First-principles data

Within MACE-MPA-0 (machine-learned potential), hexagonal CuAl₅ (space group P6̄2m) is found to have a volume of 16 Å³/atom. Within r2SCAN, orthorhombic CuPS (space group Pmn2₁) is found to have a density of 4.345 g/cm³, a mean distance to the nearest neighbour of 2.148 Å, a lattice constant a of 3.446 Å, a lattice constant b of 4.880 Å, a lattice constant c of 5.753 Å and a mean distance from the S site to its 4 nearest neighbours of 2.378 Å. Within EV93, triclinic Cs₂Ag₂HfSe₃S (space group P1) (remark: doubtful) is found to have a hole mass (harmonic mean over directions) of 0.914 m_e. rhombohedral TlScTe₂ (space group R3m) was studied in HISS, where its calculated band gap equals 0.7 eV. monoclinic Mg₂HfTiN₄ (space group P2/m) (+0.5% uniaxial strain along [001]) was studied in HSE06, where its calculated band gap equals 1.6 eV. orthorhombic Mg₄BiSbAs₂O₁₂ (space group Amm2) was studied in r2SCAN (remark: doubtful), where its hole mass (harmonic mean over directions) equals 3.155 m_e. Within AM05, orthorhombic Fr₂LuAgI₃Br₃ (space group Fmm2) is found to have a mean electron mass of 0.24 m_e. Within LDA, tetragonal FePdPt₂ (space group P4/mmm) (-1.5% uniaxial strain along [110]) (remark: doubtful) is found to have a mean Fermi velocity of 2.570 10⁵ m/s and a spin polarisation near the Fermi level of -49.15 %. Within HSE06, trigonal InAl₅As₃P₃ (space group P3m1) (-3% biaxial strain in the (0001) plane, other dimensions held) is found to have a mean distance to the nearest neighbour of 2.375 Å, a shortest distance from P to its first shell of neighbours of 2.343 Å and a longest distance from P to its first shell of neighbours of 2.361 Å. Within MS1, hexagonal YScCTe (space group P6̄m2) (on the lattice of YScCSe) is found to have a density of states within about 0.2 eV of the Fermi level of 0.135 states/eV per atom. trigonal Na₄SeS₃ (space group P3m1) was studied in PBEsol, where its bulk modulus equals 26 GPa. rhombohedral SrSnF₆ (space group R3̄m) was studied in SevenNet-0 (machine-learned potential), where its lowest optical phonon at the zone centre (negative if imaginary) equals -37.26 cm⁻¹. In experiments on Mg2SiO4 (Fd-3m), the highest zone-centre phonon is 837 cm⁻¹ (spinel, powder, micro-Raman). γ-Mg₂SiO₄ was studied in r2SCAN+D4 (remark: without LO-TO splitting), where its top optical phonon equals 838 cm-1. MoW3 (space group Immm) was studied in r2SCAN+SOC, where its volume equals 16 Å³/atom. Within PBEsol, SrTiSb (space group I4/mmm) is found to have an elastic constant C33 of 42.27 GPa, an elastic constant C44 of 31.20 GPa, a Poisson's ratio (Hill average) of 0.230, a longitudinal speed of sound in a polycrystal of 3.878 km/s, a transverse speed of sound in a polycrystal of 2.296 km/s and an elastic Debye temperature of 253.2 K. Within CAM-B3LYP, trigonal GePb₂Te₃ (space group P3̄m1) (at 2 GPa) (remark: without LO-TO splitting) is found to have a top optical phonon of 150 cm-1.